Calculated properties

Ba1 Pt1 S1 (space group #194) by HSE06 hybrid DFT → near-Fermi-level density of states (DOS, window half-width ≈ 0.2 eV) 0.039 states/eV per atom
Pt5 W1 (space group #189) by EAM (force field) → cell volume per atom 15.7 Å³/atom
Ca3 O7 Ti2 (space group #139) by MACE-MPA-0 (machine-learned potential) → formation energy -3.22 eV per atom; vs experimental value: Ca3 O7 Ti2 (Cmc21): formation enthalpy -3950.5 kJ/mol, or -3.412 eV/atom (298 K)
Au1 P1 Sr2 (space group #166) by mTASK → m_e* 0.36 m0
Y2N (space group R-3m) by MVS → near-Fermi-level density of states (DOS, window half-width ≈ 0.2 eV) 0.752 states/eV per atom
MgLa2Y (space group P4mm) by SCAN → computed bandgap energy 0.00 eV
Ga1 Ta1 Ti1 W1 (space group #216) by DFT (PBEsol) (remark: without LO-TO splitting) → highest optical phonon frequency at Γ 244 cm⁻¹
Ge1 Pb1 Te3 (space group #162) by vdW-DF3-opt2 → cell volume per atom 32.3 Å³/atom
FrRb2Ag3Sb2 (space group R-3m) by DFT (PBEsol) → cell volume per atom 33.5 Å³/atom
AcAg2BS4 (space group I222), -2.4% uniaxial strain along [100] by r2SCAN meta-GGA → a-axis length 6.426 Å, length of lattice vector b 6.639 Å, c-axis lattice parameter 7.514 Å, calculated density 6.028 g cm⁻³, mean nearest-neighbour (NN) spacing 2.233 Å, minimum first-shell distance around Ag 2.536 Å
ordered MgZn0.5Cd0.5PtO4 (space group #44), ε_[010] = +1%, uniaxial by HLE17 → computed direct band gap 1.647 eV
Ga1 Ge2 S4 Sc1 Se1 (space group #8) by r2SCAN meta-GGA → formation energy -0.77 eV per atom
Al5 Ga1 (space group #187) by DFT (PBEsol) → c-axis resistivity–mean free path product 4.657 10⁻¹⁶ Ω m²
In1 K1 O2 (space group #194) by r2SCAN meta-GGA → low-frequency dielectric constant 9.5
ZnAlSbTe (space group R3m), -1% uniaxial strain along [1-100] by DFT (PBEsol) → strain energy per atom 0.633 meV per atom, uniaxial tensile stress (negative in compression) -0.707 GPa
Ag1 Al1 F6 Na1 (space group #5) by SOGGA → near-Fermi-level density of states (DOS, window half-width ≈ 0.2 eV) 0.837 states/eV per atom
Ag1 Cu2 Ni2 Pd1 (space group #65) by rMS-RPBEl → near-Fermi-level density of states (DOS, window half-width ≈ 0.2 eV) 0.726 states/eV per atom, electron spin polarization in an energy window around E_F -58.88 %, largest atomic spin magnetic moment 0.579 Bohr magnetons
BN (space group Fmm2), +5.4% shear strain between [001] and [010] by GFN1-xTB (tight binding) (remark: without LO-TO splitting) → highest optical phonon frequency at Γ 1254 cm⁻¹; vs experimental value: unstrained BN (hexagonal, P63/mmc): highest zone-centre phonon 1370 cm⁻¹ (Lorentz oscillator parameters from literature infrared data)
Zr3Nb5Pd2 (space group Amm2) by PET-MAD-S 1.6 (machine-learned potential) → formation energy -0.09 eV per atom
Hf3Mo (space group Immm), on the lattice of Ti3Mo by DFT (PBEsol) (remark: without LO-TO splitting) → highest optical phonon frequency at Γ 212 cm⁻¹
scheelite ScVO4 by optPBE-vdW → cell volume per atom 10.8 Å³/atom; vs experimental value: ScVO4 (I41/amd): volume 11.72 Å³/atom (diffraction)
In2 Ni3 Sn1 (space group #191) by HSE06 hybrid DFT → min. optical phonon freq. at Γ (imag. as negative) 86.23 cm⁻¹
Br2 Cl1 Tl3 (space group #164) by r2SCAN meta-GGA → cell volume per atom 35.9 Å³/atom
vacancy-ordered double perovskite Cs2TeI6 by OFR2 → cell volume per atom 43.7 Å³/atom